## GeMg2O6Si in R3, rhombohedral
HSE06 results
calculated lowest direct bandgap: 6.362 eV

## AgIn6Ni3 in P3m1, trigonal, under biaxial strain of -1.2% in the (11-20) plane
PBEsol results
remark: doubtful
E_strained − E_unstrained: 3.213 meV/atom

## FeGe2SeTe2 in P3m1, trigonal
PBEsol results
remark: not the ground state
mass density: 6.721 g/cm^3
nearest-neighbor distance averaged over all atoms: 2.753 Å
lattice parameter a: 3.963 Å
cell length c: 9.724 Å
avg. NN distance at the Fe site (3 neighbors): 2.572 Å

## Bi2Y in Cmce, orthorhombic
PET-MAD-S 1.6 (machine-learned potential) results
minimum optical phonon frequency ω_min at the Γ point (imaginary modes negative): 17.97 1/cm

## GeTeZr in P4/nmm, tetragonal, +2.4% uniaxial deformation along [001]
PET-OMat-S+D3(BJ) (machine-learned potential) results
E_strained − E_unstrained: 4.122 meV/atom
uniaxial stress (tension positive): 2.358 GPa

## ordered In0.2Ga0.8N in R3m, rhombohedral, under biaxial strain of -3% in the (0001) plane
PBEsol results
average electron effective mass: 0.12 mₑ

## AgPd3Zn4 in R-3m, rhombohedral, 6 GPa
PBEsol results
volumetric change: -3.634 %

## AsGaInN in P3m1, trigonal, ε = +3.6% along [1-100], all other strain components zero
revTPSS results
total density of states (TDOS) at E_F: 0.349 states/eV per atom

## HfPtSe2Te2 in Pm, monoclinic, under biaxial strain of -1.5% in the (100) plane
PBE+D3(BJ) results
lattice parameter a: 6.247 Å
lattice constant b: 3.777 Å
cell length c: 6.127 Å
mass density: 9.041 g/cm^3
nearest-neighbor distance averaged over all atoms: 2.619 Å
minimum first-shell distance around Pt: 2.600 Å

## HfTe2 in P-3m1
LDA (VWN) results
density of states within about 0.2 eV of the Fermi energy: 0.308 states/eV per atom
⟨v_F⟩: 5.173 10⁵ m/s

## Ge3Ir5NiSi3 in Imm2, orthorhombic
PBEsol results
average volume per atom: 14.4 Å³/atom

## vacancy-ordered double perovskite Cl6Cs2Ti, 6 GPa
PBE0 results
calculated band gap: 4.16 eV
observed: Cl6Cs2Ti (Fm-3m): optical gap = 2.54 eV (film, optical absorption onset)

## Sc2SiO5 in Cmc21
PBE results
remark: doubtful
m_h* (harmonic average over directions): 3.663 mₑ

## GeTaCSn in R3m
rVV10 results
mass density: 7.713 g/cm^3
nearest-neighbor distance averaged over all atoms: 2.308 Å
lattice parameter a: 3.316 Å
avg. NN distance at the Ta site (3 neighbors): 2.063 Å

## LaLuRu6Si4 in P6/mmm, hexagonal, 3 GPa
r2SCAN results
density of states within about 0.4 eV of the Fermi energy: 0.760 states/eV per atom

## CN3Nb2Ta2 in I4/mmm, tetragonal, 2.5 GPa
r2SCAN results
lattice parameter a: 4.411 Å
cell length c: 8.846 Å
mass density: 11.61 g/cm^3
nearest-neighbor distance averaged over all atoms: 2.186 Å
minimum first-shell distance around Ta: 2.205 Å
first-shell Ta bond distance (max.): 2.211 Å